r2SCAN+rVV10 predicts that CsSnS3 in P-1 has a volume of 30.2 Å³ per atom.

DFT (r2SCAN) gives La2Be2GeO7 in P-421m a volume of 12.2 Å³ per atom. Experimentally, La2Be2GeO7 (P-421m) has a volume of 12.26 Å³/atom (diffraction).